According to HSE06, rhombohedral Li2NpMoO6 (space group R3) has a theoretical minimum direct band gap of 2.41 eV.

According to HSE06, BaPbMnS3 (space group Cmcm) has a theoretical minimum direct band gap of 2.43 eV and a theoretical E_gap with SO coupling of 2.12 eV.

According to HSE06, ThNF (space group R-3m) has a theoretical minimum direct band gap of 3.29 eV, a theoretical E_gap with SO coupling of 3.26 eV and a theoretical E_g^dir (with SOC) of 3.26 eV. Experimentally, ThNF (R-3m) has a band gap of 3.0 eV (approximate experimental value).

At the HSE06 level, monoclinic C10H11BrO (space group P21) shows a theoretical minimum direct band gap of 5.36 eV and a theoretical E_gap with SO coupling of 5.27 eV.

At the HSE06 level, triclinic C24H30Cl2N6Pd (space group P-1) shows a theoretical minimum direct band gap of 4.48 eV and a theoretical E_gap with SO coupling of 4.37 eV.

At the HSE06 level, monoclinic GdVO3 (space group Pc) shows a theoretical minimum direct band gap of 2.05 eV.

According to HSE06, monoclinic K3Sm2YSe6 (space group C2/m) (remark: 4f levels left out) has a theoretical minimum direct band gap of 3.16 eV.

At the r2SCAN+rVV10 level, monoclinic BaAgI3 (space group C2/m) shows a theoretical minimum direct band gap of 3.23 eV and a theoretical E_gap with SO coupling of 3.05 eV.

At the HSE06 level, hexagonal AgI (space group P63mc) shows a theoretical minimum direct band gap of 2.53 eV, a theoretical E_gap with SO coupling of 2.20 eV and a theoretical E_g^dir (with SOC) of 2.20 eV. Experimentally, AgI (phase not stated) has a band gap of 2.8 eV (direct). Experimentally, AgI (wurtzite, P63mc) has a band gap of 2.8 eV (300 K).

At the HSE06 level, monoclinic ZrSn2Br8 (space group C2/m) shows a theoretical minimum direct band gap of 3.01 eV, a theoretical E_gap with SO coupling of 2.81 eV and a theoretical E_g^dir (with SOC) of 2.97 eV.

According to HSE06, tetragonal LiCa2NS (space group P4/mmm) has a theoretical minimum direct band gap of 2.09 eV and a theoretical E_gap with SO coupling of 2.09 eV.

According to HSE06, monoclinic LaIn2PuTe4 (space group P2/m) has a theoretical minimum direct band gap of 0.66 eV.

At the HSE06 level, tetragonal NaInTe2 (space group I4/mcm) shows a theoretical minimum direct band gap of 1.53 eV, a theoretical E_gap with SO coupling of 1.23 eV and a theoretical E_g^dir (with SOC) of 1.52 eV.

At the r2SCAN+rVV10 level, Cs2PbZnBr6 (space group Fm-3m) shows a theoretical minimum direct band gap of 2.95 eV and a theoretical E_gap with SO coupling of 1.95 eV.

According to r2SCAN, trigonal Hg3ZrSe2F6 (space group P-3m1) has a theoretical minimum direct band gap of 4.14 eV and a theoretical E_gap with SO coupling of 3.78 eV.

According to HSE06, Ra2MnNpO6 (space group Fm-3m) has a theoretical minimum direct band gap of 2.67 eV.

At the r2SCAN+rVV10 level, monoclinic Rb2TlNpBr6 (space group P21/c) shows a theoretical minimum direct band gap of 1.90 eV and a theoretical E_gap with SO coupling of 1.71 eV.

At the HSE06 level, cubic ZrCoRuGa (space group F-43m) shows a theoretical minimum direct band gap of 0.56 eV.

At the HSE06 level, tetragonal TlAg2VS4 (space group I-42m) shows a theoretical minimum direct band gap of 0.82 eV, a theoretical E_gap with SO coupling of 0.81 eV and a theoretical E_g^dir (with SOC) of 0.81 eV.

At the HSE06 level, Ba3Al2Se6 (space group C2/c) shows a theoretical minimum direct band gap of 3.51 eV and a theoretical E_gap with SO coupling of 3.44 eV.

At the HSE06 level, monoclinic Na3Li2AgCl6 (space group C2/m) shows a theoretical minimum direct band gap of 5.09 eV and a theoretical E_gap with SO coupling of 4.94 eV.

According to HSE06, monoclinic BaCdSb (space group C2/m) has a theoretical minimum direct band gap of 1.11 eV, a theoretical E_gap with SO coupling of 0.66 eV and a theoretical E_g^dir (with SOC) of 1.06 eV.

According to HSE06, monoclinic (PH4)(HI2) (space group Cm) has a theoretical minimum direct band gap of 4.52 eV, a theoretical E_gap with SO coupling of 4.31 eV and a theoretical E_g^dir (with SOC) of 4.32 eV.

At the HSE06 level, δ-Y2Si2O7 (space group Pnma) shows a theoretical minimum direct band gap of 7.02 eV and a theoretical E_gap with SO coupling of 7.02 eV.